Computed values

Measurements on unstrained Ca1 Mg2 Sb2 (P-3m1) find a volume of 28.51 Å³/atom (diffraction).
Task: estimate the DFT (PBEsol) result for Ca1 Mg2 Sb2 in #164 (+2.4% biaxial strain in the (10-10) plane).
Answer: cell volume per atom 29 Å^3/atom